DFT results

According to HSE06, Sc₂YAlN₄ (P4mm) has an average volume per atom of 11.7 Å^3/atom.
According to rVV10, C₆H₅N₃OS (P2₁) has an average volume per atom of 10.2 Å^3/atom. Experimentally, it has a volume of 10.86 Å³/atom (diffraction).
According to HSE06, MoNiAg₂Al₆ (Amm2) has an average volume per atom of 15.0 Å^3/atom.
At the PET-MAD-S 1.6 (machine-learned potential) level, Pb₂CdSSe₂ (I4mm) (-1.6% biaxial strain in the (001) plane) shows an average volume per atom of 25.9 Å^3/atom.